Simulation summary

PBEsol run on wolframite-type nickel(II) molybdate [No. 13] (remark: not the ground state) finished: largest spin moment on one atom = 1.476 μB [measured: NiMoO4 (C2/m): ordered moment = 1.62 μB (for Ni, 1.5 K, neutron powder diffraction)]
mBEEF run on Co3Ni [No. 221], (111) facet, 6.0 Å thick layer finished: largest spin moment on one atom = 1.952 μB
r2SCAN run on CaFeO2Cl [No. 12], (100) facet, 14.1 Å thick layer (remark: not the ground state) finished: largest spin moment on one atom = 3.941 μB
HISS run on CoCuF6 [C2/m], Cd substituting for Cu, 1 in 4 finished: largest spin moment on one atom = 3.318 μB
HSE06 run on Ba2CrO3F [No. 129], (100) facet, 7.9 Å thick layer finished: largest spin moment on one atom = 2.518 μB
r2SCAN run on ZnV2O4 [R3m] finished: largest spin moment on one atom = 1.643 μB [measured: ZnV2O4 (spinel): ordered moment = 0.6 μB (for V, approximate, below Néel temperature)]
r2SCAN run on Co2Ge3O8 [No. 12], (110) facet, 14.7 Å thick layer finished: largest spin moment on one atom = 2.593 μB
r²SCAN-L run on NiTa2O6 [P42/mnm], Mn substituting for Ta, 1 in 8 finished: largest spin moment on one atom = 2.714 μB
r2SCAN run on Ca3FeN3 [No. 63], (001) facet, 12.4 Å thick layer finished: largest spin moment on one atom = 2.322 μB
HSE12s run on KGdTe4 [No. 125], (100) facet, 6.7 Å thick layer finished: largest spin moment on one atom = 7.111 μB
TASK run on RbNaCuP [No. 11], neutral vacant P site, 32-atom supercell (remark: doubtful: the result may have an error that comes from the set-up or the analysis) finished: largest spin moment on one atom = 0.014 μB
PBEsol+SOC run on Cu2RuBr6 [No. 148] finished: largest spin moment on one atom = 0.741 μB, largest orbital moment on one atom, in size = 0.112 μB